Computed values

We ran GW (G0W0 from PBEsol) on GaInSc2O6 (P-3m1, #164) and found that its calculated band gap is 3.57 eV.
We ran DFT-LDA on AgPdV2S4 (P-3m1, #164) and found that its density of states within about 0.2 eV of the Fermi level is 0.432 states/eV per atom.
When Gd2Si2O7 (C2/m, #12) ((100) in-plane biaxial strain of +0.75%) is calculated with DFT (PBEsol) (remark: without LO-TO splitting), the top optical phonon is 1045 cm⁻¹.
When NiRh3La2 (R-3m, #166) is calculated with optB86b-vdW, the volume is 17.9 Å³ per atom.
We ran r2SCAN meta-GGA on GaHf2C (P6_3/mmc, #194) and found that its resistivity at 300 K is 18.9 μΩ cm.
When Al3InPAs3 (Pmm2, #25) (uniaxial strain ε = -2% along [010]) is calculated with DFT (PBEsol), the lowest optical phonon at the zone centre (negative if imaginary) is 54.41 cm⁻¹.
We ran DFT (PBEsol) on Cu2CdSnSe2Te2 (Fmm2) and found that its elastic Debye temperature is 204.3 K.
When Rh3P3I5Cl (P31m, #157) is calculated with r²SCAN+D3(BJ), the density is 5.969 g/cm³, the mean distance to the nearest neighbour is 2.450 Å, the lattice constant a is 6.389 Å, the lattice constant c is 8.432 Å, the mean distance from Cl to its nearest neighbour is 2.580 Å and the mean distance from I to its nearest neighbour is 2.553 Å.
When K2PbSnSb2 (P3m1) is calculated with DFT-LDA, the lowest optical phonon at the zone centre (negative if imaginary) is 32.32 cm⁻¹.
When SrSbBiO6 (P312, #149) (uniaxial strain ε = +1.5% along [11-20]) is calculated with r2SCAN meta-GGA, the lowest optical phonon at the zone centre (negative if imaginary) is 109.6 cm⁻¹, the mean electronic relative permittivity is 3.691 and the long-wavelength refractive index (mean over directions) is 1.921.
When PdRuYSi2 (I-4m2, #119) is calculated with SCAN+rVV10 (remark: doubtful: it includes the strain energy of another functional's geometry), the energy of formation is -1.01 eV per atom.
We ran DFT (PBEsol) on PtMoZr2 (Fm-3m, #225) and found that its volume is 17.8 Å³ per atom.
When GaYN2 (R3m, #160) is calculated with DFT (PBEsol), the volume is 14.5 Å³ per atom.
When Cd3BeS4 (I-42m, #121) is calculated with r2SCAN meta-GGA (remark: doubtful), the lattice thermal conductivity along the c axis at 300 K is 6.226 W/(m K).
We ran DFT (PBEsol) on NbTaCN (P-6m2, #187) and found that its energy of formation is -0.81 eV per atom.
We ran DFT-LDA on hollandite TiO2 (remark: doubtful: it includes the strain energy of another functional's geometry) and found that its energy of formation is -3.32 eV per atom. When TiO2 (phase not stated) is measured, the formation enthalpy is -944.7 kJ/mol (298 K).
When In2CdSiAs3P (Cm, #8) is calculated with DFT (PBEsol), the longitudinal speed of sound in a polycrystal is 4.495 km/s, the transverse speed of sound in a polycrystal is 2.430 km/s and the elastic Debye temperature is 275.6 K.
When MgCs2Cl4 (I4/mmm, #139) is calculated with r2SCAN meta-GGA, the volume is 31.5 Å³ per atom. Experiment gives MgCs2Cl4 (Pnma) a volume of 34.72 Å³/atom (diffraction).
When SnTiLi4O6 (C2/m, #12) is calculated with HSE06 hybrid DFT (remark: doubtful: it includes the strain energy of another functional's geometry), the energy of mixing from Li2SnO3 and Li2TiO3 in the Cmmm structure is 22.68 meV/atom.
We ran DFT (PBEsol) on Sn2Mg2P3Sb (C2, #5) and found that its volume is 26.9 Å³ per atom.
We ran r2SCAN meta-GGA on LuPt2Si2 (I4/mmm) and found that its volume is 16.7 Å³ per atom. Experimentally, it has a volume of 16.67 Å³/atom (diffraction).
When Sn2Sc6SiTe3 (C2/m, #12) (at 2 GPa) is calculated with PET-OMAD-S (machine-learned potential) (remark: without LO-TO splitting), the top optical phonon is 327 cm⁻¹.
When Ga4BNP4 (Cm, #8) is calculated with DFT-LDA, the hole mass (harmonic mean over directions) is 0.214 m_e.
When IrLaSb (P6_3/mmc, #194) (keeping the LaNiSb lattice) is calculated with HSE06 hybrid DFT, the density of states within about 0.2 eV of the Fermi level is 0.851 states/eV per atom.